First-principles data

alpha-CV2, (010) surface, 5.7 Å film by PBE -> average nearest-neighbour interatomic distance 1.956 angstrom, film thickness (nucleus to nucleus) 4.173 angstrom, smallest interatomic separation 1.922 angstrom
H2CoO2 (space group C2/m, no. 12) by r2SCAN -> maximum atom-resolved spin moment 2.583 μB
SnSi2Ge3 (space group I-4m2) by PBEsol -> calculated Eg^dir 0.153 eV
VSe2 (space group P-3m1, no. 164), freestanding sheet, 2 layers by PBE+D3(BJ) (remark: not the ground state) -> work function 5.00 eV; vs experiment: VSe2 (P-3m1): work function = 5 eV (film, 1 layer, 300 K, synchrotron photoemission)
In2BSb3 (space group Imm2, no. 44), (100) surface, 6.3 Å film by PBEsol -> mean density of states in a window of roughly ±0.2 eV centred on EF 0.265 states/eV per atom
Te5Se (space group P2, no. 3), (100) surface, 5.8 Å film by HSE06@PBE -> calculated Eg^dir 1.282 eV
C14 ZrMn2 (space group P63/mmc) by PBEsol -> mean atomic volume 13.8 Å3/atom
Ni3TeO6 (space group R3, no. 146) by mBJ -> maximum atom-resolved spin moment 1.787 μB; vs experiment: ordered moment = 1.93 μB (for Ni, 1.5 K, neutron powder diffraction)